Simulation summary

Mn3La2O9 [Cmmm] / DFT-r2SCAN / magnetic moment 0.0 μB/atom
rhombohedral TaBiBa2O6 / DFT-HSE06 / calculated least direct gap 3.65 eV [experiment: TaBiBa2O6 (R-3): band gap 3.2 eV (film, 40 nm, optical absorption)]
ZnIr4B3 [Amm2] / DFT-PBE / density 15.37 g/cm³ / energy above competing phases -19 meV/atom / cohesive energy 6.41 eV/atom / states at Fermi level 0.30 per eV per atom
HgCu2SiS4 [I-4] / r2SCAN+rVV10 / formation energy -0.5 eV/atom
HfIBr2 [Amm2] / HSEsol / calculated least direct gap 0.88 eV / density 5.32 g/cm³ / energy above competing phases 0 meV/atom
CoGdSi3 [Pm-3m] / DFT-r2SCAN / density 5.74 g/cm³ / energy above competing phases 681 meV/atom / cohesive energy 4.48 eV/atom / states at Fermi level 0.72 per eV per atom
EuB2O2F4 [C2] / DFT-r2SCAN / calculated band gap 1.8 eV
Re2NbZr [Fm-3m] / DFT-r2SCAN / magnetic moment 0.0 μB/atom
Re3AgSe5 [P-1] / r2SCAN+rVV10 / volume 21 Å³/atom
Al2Pd [Fm-3m] / DFT-r2SCAN / volume 17 Å³/atom
SnCs2Se3 [Cmcm] / r2SCAN+rVV10 / calculated band gap 0.9 eV
SnNiMg [F-43m] / DFT-r2SCAN / shear modulus 42 GPa / Young's modulus 109 GPa